First-principles data

We ran rVV10 on ScAl3S4F4 [No. 156] and found that its calculated smallest direct gap is 3.282 eV.
When RbICl2 [No. 194] is calculated with HSE12, the calculated smallest direct gap is 3.867 eV and the hole mass (harmonic mean over directions) is 2.286 m_e.
We ran rMS-RPBEl on W2Mo2S2Te5Se [Cm] and found that its calculated smallest direct gap is 1.185 eV.
When ilmenite-type CuVO3 [R-3] (+1.5% uniaxial strain along [0001]) is calculated with r2SCAN-L, the calculated smallest direct gap is 0.709 eV.
We ran GW (G₀W₀@HSE06) on RbK3I4 [Cmmm] (on the lattice of RbTl3I4) and found that its calculated smallest direct gap is 6.426 eV.
We ran HSE06 on beta-Li3TaO4 (-3% [100] uniaxial strain, lateral dimensions fixed) and found that its calculated smallest direct gap is 6.291 eV, its energy relative to the unstrained cell is 4.520 meV/atom and its uniaxial stress, positive in tension is -4.752 GPa. When unstrained Li3TaO4 (C2/c) is measured, the smallest direct gap is 4.85 eV (diffuse reflectance).
When InGa6As7 [No. 146] (with the lattice vectors of InGa6P7) is calculated with HISS, the calculated smallest direct gap is 2.470 eV and the hole mass (harmonic mean over directions) is 0.177 m_e.
When CdPb2SnS4 [No. 12] (with the lattice vectors of MgPb2SnS4) is calculated with LC-ωPBE (remark: doubtful: the step to a band edge, which was taken from another method's bands, may not hold here), the calculated smallest direct gap is 4.572 eV.
When C14H10In2Cl4O4 [No. 2] is calculated with DD-RSH-CAM+SOC, the calculated smallest direct gap is 5.775 eV.
We ran vdW-DF-cx on SrCa2WN4 [Pmn21] and found that its calculated smallest direct gap is 2.743 eV.
We ran B3PW91 on SnI3F [Pnma] (at 4.5 GPa) and found that its calculated smallest direct gap is 1.352 eV.
We ran PBEsol on PbMg2SeTe2 [No. 8] (with the lattice vectors of PbCd2SeTe2) and found that its calculated smallest direct gap is 1.934 eV.
When BaTl2Se2O8 [No. 166] ([0001]–[11-20] shear strain: +3.6%) is calculated with PBEsol, the calculated smallest direct gap is 3.743 eV.
We ran PBEsol+U+D3(BJ) on KCu2AsO4 [No. 23] and found that its calculated smallest direct gap is 1.365 eV.
We ran evGW0@r2SCAN on Hf2Te3SCl4 [Cm] and found that its calculated smallest direct gap is 2.127 eV.
We ran TASK on Sr2In2Se5 [No. 46] and found that its calculated smallest direct gap is 0.886 eV.